PET-MAD-S 1.6 (machine-learned potential) run on Zr2CN [P4/mmm], +3% biaxial strain in the (100) plane, other dimensions held finished: strain energy per atom = 35.52 meV per atom, half-trace of the in-plane stress tensor (compression negative) = 14.16 GPa
SCAN run on HgSTe4 [Pmmn] finished: calculated bandgap = 0.00 eV
GGA-PBE run on C54-titanium disilicide, +1.2% uniaxial strain along [010] finished: strain energy per atom = 1.783 meV per atom, uniaxial tensile stress (negative in compression) = 3.486 GPa
SevenNet-l3i5 (machine-learned potential) run on cubic MgSnAl4O8 [F-43m] finished: lowest ω_opt(Γ) (< 0 if imaginary) = 153.6 1/cm
GGA-PBEsol run on orthorhombic Hf3GeO8 [Amm2] finished: volume = 10.6 A^3/atom
HSE06@PBE run on rhombohedral LuTlPI [R3m], -3.6% biaxial strain in the (0001) plane finished: calculated minimum direct band gap = 3.203 eV
GGA-PBEsol run on Na3LiGe4 [Pnma] (remark: doubtful) finished: electron effective mass m* = 0.35 m_e
DFT-LDA run on h-boron nitride [P6_3/mmc] finished: lowest ω_opt(Γ) (< 0 if imaginary) = 61.30 1/cm
SCAN run on rhombohedral RhPt [R-3m] finished: volume = 14.2 A^3/atom
DFT-LDA run on trigonal GeBiSb3Te7 [P3m1] finished: heat of formation = -0.14 eV/atom
PBE0 run on cubic La2RuTiO6 [Fm-3m] finished: calculated bandgap = 1.81 eV
GGA-PBEsol run on CuBiS2 [P3m1], at 2 GPa finished: a = 3.754 Å, lattice parameter c = 7.139 Å, theoretical density = 6.415 g/cm³, average distance from each atom to its closest neighbor = 2.355 Å, shortest bond length from Bi to its first coordination sphere = 2.745 Å, longest Bi bond length in the first coordination shell = 2.758 Å; vs measured: CuBiS2 (emplectite, Pnma) at ambient pressure: density 6.38 g/cm³
PET-MAD-S 1.6 (machine-learned potential) run on Ga4InAs2Sb3 [R3m] finished: single-crystal elastic constant C44 = 26.88 GPa
GGA-PBEsol run on orthorhombic IrCuF8 [Imm2], -2.25% uniaxial strain along [100], other dimensions held finished: net magnetization = 0.20 μB per atom
MACE-MPA-0 (machine-learned potential) run on monoclinic ordered GaP0.125As0.875 [Cm], +3.6% shear strain between [001] and [010] finished: strain energy per atom = 3.698 meV per atom, shear stress = 1.409 GPa
GGA-PBEsol run on CuPF4 [Cmmm], at 8 GPa finished: length of lattice vector b = 6.357 Å, lattice parameter c = 3.368 Å, theoretical density = 4.081 g/cm³, average distance from each atom to its closest neighbor = 1.912 Å, average nearest-neighbor distance at the 6-coordinate P site = 2.012 Å
HSEsol run on orthorhombic LiV2O5 [Pmmn] finished: maximum spin magnetic moment on a single atom = 0.407 Bohr magnetons
GFN1-xTB (tight binding) run on B1 indium nitride, -2.25% biaxial strain in the (001) plane, other dimensions held finished: strain energy per atom = 15.16 meV per atom, half-trace of the in-plane stress tensor (compression negative) = -8.390 GPa
PET-OMAD-S (machine-learned potential) run on orthorhombic AgCuO [Cmme], at 2.5 GPa finished: lowest ω_opt(Γ) (< 0 if imaginary) = 38.97 1/cm
HSE run on tetragonal CaCrF4 [I4/mcm], spins alternating (101) planes finished: calculated minimum direct band gap = 4.818 eV, maximum spin magnetic moment on a single atom = 3.716 Bohr magnetons
Tersoff (force field) run on trigonal ordered Si0.5Ge0.5 [P3m1], +1.5% uniaxial strain along [0001], other dimensions held finished: strain energy per atom = 2.622 meV per atom, uniaxial tensile stress (negative in compression) = 2.592 GPa
GGA-PBEsol run on PbS (lead(II) sulfide), sheet, on the lattice of PbSe finished: lowest ω_opt(Γ) (< 0 if imaginary) = -60.72 1/cm
DFT-LDA run on MnNiP [P-62m] finished: net magnetization = 0.74 μB per atom
GGA-PBEsol run on hexagonal CoFe [P-6m2], -1% uniaxial strain along [0001] (remark: doubtful) finished: volume = 9.8 A^3/atom; vs measured: unstrained CoFe (Pm-3m): volume 11.66 Å³/atom (diffraction)
GGA-PBE run on wurtzite InAs [P63mc] finished: volume = 29.8 A^3/atom; vs measured: InAs (F-43m): volume 27.79 Å³/atom (diffraction)
PET-MAD-S 1.6 (machine-learned potential) run on rhombohedral ordered In0.8Ga0.2N [R-3m] finished: volume = 12.0 A^3/atom
DFT-LDA run on rhombohedral Ga2Se2Te [R-3m] finished: heat of formation = -0.38 eV/atom
LAK run on orthorhombic MnFePtPd5 [Pmmm] finished: calculated bandgap = 0.00 eV
GGA-PBE run on rhombohedral Y4AlN5 [R-3m] finished: calculated minimum direct band gap = 0.949 eV
r2SCAN+D3(BJ)-ATM run on GdPt2Si2 [I4/mmm] (remark: doubtful: it includes the strain energy of another functional's geometry) finished: heat of formation = -1.09 eV/atom
PET-OMAD-S (machine-learned potential) run on orthorhombic SnSi3CGe3 [Pmm2] finished: heat of formation = 0.18 eV/atom
PET-OMat-S (machine-learned potential) run on rhombohedral TiNb3Ru8Al4 [R-3m] finished: arithmetic mean of the Voigt and Reuss shear moduli = 105.5 GPa, modulus of elasticity (Hill average) = 272.7 GPa, single-crystal elastic constant C11 = 358.3 GPa, single-crystal elastic constant C12 = 147.9 GPa, single-crystal elastic constant C13 = 149.7 GPa, single-crystal elastic constant C33 = 357.7 GPa